Simulation summary

SbGa3Al2N6 [P3m1]; PBEsol; calculated band gap: 0.0 eV
rhombohedral TiBaO3; PBE0 (remark: doubtful: the step to a band edge, which was taken from another method's bands, may not hold here); calculated band gap: 4.5 eV [expt.: TiBaO3 (tetragonal, P4mm): band gap 3.3 eV]
Co2Cu3 [R-3m]; r²SCAN; calculated band gap: 0.0 eV
orthorhombic Ga4Tl4Se6TeS [Amm2, orthorhombic]; r²SCAN; calculated band gap: 0.9 eV
zinc-blende GaN [F-43m]; HSE06+D3(BJ); calculated band gap: 2.8 eV [expt.: band gap 3.27 eV (zinc-blende, approximate value)]
Zr2Ga3Al3 [I-4m2]; PBE; calculated band gap: 0.0 eV
trigonal Cd8SSe4Te3 [P3m1, trigonal]; GLLB-SC; calculated band gap: 0.5 eV
tetragonal ZrHf4N5 [I4/mmm, tetragonal], (001) plane strained biaxially by +1%; PBEsol; calculated band gap: 0.0 eV
tetragonal CdF2 [P4_2/mnm, tetragonal]; r²SCANh; calculated band gap: 4.6 eV [expt.: CdF2 (Fm-3m): band gap 8.0 eV (approximate value)]
W2S3Se [P3m1], +3% uniaxial strain along [11-20], other dimensions held; PBE; calculated band gap: 0.7 eV
Be12Pt [I4/mmm]; PBE; calculated band gap: 0.0 eV
orthorhombic SnOsSe [Pmn2_1, orthorhombic]; GW (G0W0 from PBE); calculated band gap: 0.9 eV
trigonal TaSi3C4 [P3m1, trigonal]; PW91; calculated band gap: 0.0 eV
Ga3AlN4 [P-43m], +2% biaxial strain in the (110) plane; LDA; calculated band gap: 2.2 eV [expt.: Ga3AlN4 (alloy, P63mc): band gap 3.95 eV (film, 106 nm, 300 K, spectroscopic ellipsometry)]
wurtzite CuI [P6_3mc, hexagonal], under uniaxial strain of +1.6% in the [0001] direction; B3LYP; calculated band gap: 2.6 eV [expt.: unstrained CuI (F-43m): band gap 3.0 eV (approximate)]
orthorhombic SnSiO4 [Cmmm, orthorhombic]; HSE06@PBE; calculated band gap: 3.7 eV
TlFeO3 [R-3c], spins ferromagnetic; LAK; calculated band gap: 0.0 eV
rhombohedral Al4NiRhRu2 [R-3m, rhombohedral], under uniaxial strain of -1% in the [0001] direction; PW91; calculated band gap: 0.0 eV
monoclinic HfGeSi [C2/c, monoclinic]; WC; calculated band gap: 0.0 eV
GeSe, 2D form, biaxial strain ε∥ = +3%; RPBE; calculated band gap: 1.2 eV
tetragonal SnCd7 [P4/mmm, tetragonal], +3% shear, axes [001] and [100]; PBEsol; calculated band gap: 0.0 eV
Cd6SSe4Te [P3m1]; HSE03; calculated band gap: 0.6 eV
GeSiO4 [I-4], +2.25% biaxial strain in the (001) plane, other dimensions held; HSE06@PBE; calculated band gap: 6.4 eV
GaP; GW (G0W0 from LDA); calculated band gap: 2.2 eV [expt.: band gap 2.35 eV (an indirect gap, at 1.3 K)]
Heusler TiNi2Ga [Fm-3m]; rev-vdW-DF2; calculated band gap: 0.0 eV
cubic SnTiBa2O6 [Fm-3m, cubic], +1.6% (001) biaxial strain, out-of-plane dimension fixed; PBE; calculated band gap: 2.7 eV
orthorhombic HgMg3O4 [Cmmm, orthorhombic]; GW (G0W0 from PBEsol); calculated band gap: 1.8 eV
rhombohedral BiSbSeTe2 [R3m, rhombohedral], +3.6% (0001) biaxial strain, out-of-plane dimension fixed; r²SCAN+D4 (remark: doubtful: the gap is so narrow that the bands may be crossed or inverted); calculated band gap: 0.1 eV
monoclinic Ge5STe4 [Cm, monoclinic], (001) plane strained biaxially by -1.2%; HSE06@PBE; calculated band gap: 0.8 eV
MnSe [R-3m], +2% biaxial strain in the (11-20) plane; r²SCAN; calculated band gap: 1.4 eV [expt.: unstrained MnSe (NaCl type, Fm-3m): band gap 2.5 eV]
Ti3Pt3Ge2Si [P3m1]; LDA; calculated band gap: 0.8 eV
trigonal SnSi5C6 [P3m1, trigonal], under uniaxial strain of +2% in the [0001] direction; PBE; calculated band gap: 0.8 eV